DFT results

Cu2FeSSe2 (space group P3m1, no. 156), +2% [11-20] uniaxial strain by PET-OMat-S (machine-learned potential) => volume 18.6 Å³/atom
SnIBr (space group P4/nmm, no. 129) by DFT-PBE => volume 36.7 Å³/atom
Hg6PAs3 (space group R-3m) by DFT-PBE => volume 26.9 Å³/atom
B1 InN by SevenNet-l3i5 (machine-learned potential) => volume 13.1 Å³/atom; vs experimental value: InN (P63mc): volume = 15.39 Å³/atom (diffraction)
MgCdHg2Te4 (space group Pmm2, no. 25), +1.5% [001] uniaxial strain by DFT-r2SCAN => volume 35.1 Å³/atom
CaY (space group Pm-3m), -3% uniaxial strain along [110] by PET-MAD-S 1.6 (machine-learned potential) => volume 36.2 Å³/atom
Zn2SnO4 (space group Pbam, no. 55) by MACE-MPA-0 (machine-learned potential) => volume 12.1 Å³/atom
NaLiC2 (space group Imm2, no. 44), (010) biaxial strain, ε = +1% by PET-OMAD-S (machine-learned potential) => volume 15.3 Å³/atom